Simulation summary

DFT (LDA) predicts that B2 CoHf (external pressure of 4 GPa) (remark: not the ground state; doubtful) has a largest local magnetic moment (spin contribution) of 0.000 μB. SevenNet-l3i5 (machine-learned potential) gives N6Nb3Ti2V (space group P3m1, No. 156) a Hill-averaged shear modulus GH of 80.23 GPa, an isotropic Young's modulus in the Voigt–Reuss–Hill (VRH) scheme of 218.7 GPa, a C11 of 355.6 GPa, a C12 of 198.7 GPa, a C13 of 232.6 GPa and a C33 of 362.6 GPa. DFT-PBEsol predicts that Cd3SeTe2 (space group Imm2, No. 44) ((010) plane strained biaxially by -0.75%) has a hole conductivity effective mass (directional harmonic mean) of 0.133 m_0, an elastic strain energy of 0.883 meV/atom and a mean in-plane stress σ∥ (positive = tensile) of -0.524 GPa. DFT-r2SCAN predicts that FeGeO3 (space group C2/c, No. 15) has a total magnetic moment per atom of 0.80 Bohr magnetons per atom. DFT-HSE06 predicts that Mo2O6RbY (space group P4/mmm, No. 123) has a computed VBM–CBM gap of 0.00 eV. DFT-PBEsol gives hcp Sr (space group P63/mmc) a N(E) within ~0.2 eV of EF of 1.369 states/eV per atom, a mean Fermi velocity ⟨vF⟩ of 2.466 10⁵ m/s, a ħω_p (directional average) of 2.148 eV, an in-plane Drude plasma frequency of 1.993 eV, an intraband plasma frequency ωp (E ∥ c) of 2.430 eV and a ⟨ρλ⟩ (orientational average) of 30.52 10⁻¹⁶ Ω m². DFT-PBEsol gives Fe3Si (space group P6_3/mmc, No. 194) a V/N of 10.7 Å3/atom. When Fe3Si (Fm-3m) is measured, the volume is 11.34 Å³/atom (diffraction). DFT-PBEsol predicts that Sr2TiSnO6 (space group P4/mmm) (at 2.5 GPa) has an a-axis length of 5.596 Å, a c-axis lattice parameter of 3.974 Å, a calculated density of 5.841 g/cm³, an average nearest-neighbor distance ⟨dNN⟩ of 2.120 Å, a distance from oxygen to the closest atom in its first coordination shell of 1.928 Å and a largest O–ligand distance in the first coordination shell of 2.029 Å. DFT-r2SCAN gives HfTa3C4 (space group Pm-3m) (remark: without LO-TO splitting) a highest optical phonon frequency at Γ of 656 cm⁻¹. r²SCAN+rVV10 gives Al2B4N5P (space group Cm, No. 8) (external pressure of 1 GPa) a largest Al–ligand distance in the first coordination shell of 1.853 Å and a ΔV/V0 of -2.649 %. DFT-PBE gives In3GaAs4 (space group Amm2) (at 4 GPa) a largest In–ligand distance in the first coordination shell of 2.635 Å and a ΔV/V0 of -6.517 %. PBE+U predicts that CaCoO6Sn2 (space group C2/c, No. 15) has a total magnetic moment per atom of 0.30 Bohr magnetons per atom. mBJ predicts that HfO8Si2Sn (space group I-4m2, No. 119) has a computed VBM–CBM gap of 4.31 eV. DFT-PBE predicts that PdSi (space group P6_3/mmc, No. 194) has a computed VBM–CBM gap of 0.00 eV. As measured, PdSi (B31, Pnma) has a band gap of 0 eV (a metal, no gap). DFT-PBE predicts that AgCo (space group P-6m2, No. 187) (remark: without LO-TO splitting) has a highest optical phonon frequency at Γ of 206 cm⁻¹. DFT-PBEsol gives hexagonal CdS a computed direct gap Eg,dir of 1.092 eV. Measurements on CdS (P63mc) find a band gap of 2.42 eV (bulk). SevenNet-l3i5 (machine-learned potential) predicts that AlB4Cr3 (space group Pmmm, No. 47) (+1.5% uniaxial strain parallel to [010]) has a V/N of 8.8 Å3/atom. Experiment gives unstrained AlB4Cr3 (Pmmm) a volume of 8.83 Å³/atom (diffraction). Stillinger-Weber (force field) predicts that Hg2Se3Te3Zn4 (space group P3m1, No. 156) has a V/N of 27.0 Å3/atom. DFT-r2SCAN gives a sheet of ClOV a conduction band minimum below the vacuum level of 5.56 eV. MACE-MPA-0 (machine-learned potential) predicts that CaSc2ZrO6 (space group P21/c) has a formation energy per atom of -3.35 eV per atom. MACE-MPA-0+D3(BJ) (machine-learned potential) gives O2Ti (space group P6_422, No. 181) a V/N of 20.0 Å3/atom. Measurements on O2Ti (P42/mnm) find a volume of 10.41 Å³/atom (diffraction). PBE0@PBE gives monoclinic O2Zr (space group P2_1/c, No. 14) ((001) plane strained biaxially by +3%) a computed VBM–CBM gap of 6.14 eV. In experiments on unstrained O2Zr (P21/c), the band gap is 5.5 eV. SCAN predicts that AsIn6P5 (space group C222, No. 21) (remark: doubtful: it includes the strain energy of another functional's geometry) has a formation energy per atom of -0.35 eV per atom. DFT-PBE gives Sb2TiAlO6 (space group Pmm2) (at 5 GPa) (remark: doubtful: it relaxed to a cell whose proportions differ from the given one's by over 8%) a total magnetic moment per atom of 0.04 Bohr magnetons per atom. PW91 gives AlAs3Ga2 (space group P3m1, No. 156) (ε_biax = +2.4% in the (0001) plane, all other strains zero) a computed direct gap Eg,dir of 0.414 eV. DFT-PBEsol gives CuPt-type In0.5Ga0.5As (remark: without LO-TO splitting) a highest optical phonon frequency at Γ of 251 cm⁻¹. PBE+D3(BJ) predicts that HfSn3S8 (space group C2/m) (+0.5% biaxial strain in the (100) plane) has an average electron effective mass of 0.47 m_0. DFT-PBEsol gives ordered Sn0.5Ge0.5 (space group F-43m, No. 216) (remark: doubtful) a N(E) within ~0.2 eV of EF of 0.044 states/eV per atom. HSE06@PBE gives Al2LaO12Y5 (space group Cm, No. 8) (+1.12% shear, axes [001] and [010]) a computed direct gap Eg,dir of 6.266 eV. PBE+D3(BJ) gives Sn4S3Se5 (space group Cm) (Cm order with 46% unlike pairs) a V/N of 24.5 Å3/atom. DFT-r2SCAN predicts that N8Nb4Ta3V (space group Cm, No. 8) ((001) plane strained biaxially by -2.4%) has a N(E) within ~0.4 eV of EF of 0.084 states/eV per atom, an elastic strain energy of 29.88 meV/atom and a mean in-plane stress σ∥ (positive = tensile) of -19.93 GPa. DFT (LDA) gives GeSc2Se2Te2 (space group I-4m2, No. 119) ((001) plane strained biaxially by -1.2%) (remark: doubtful: the gap is so narrow that the bands may be crossed or inverted) a computed VBM–CBM gap of 0.07 eV.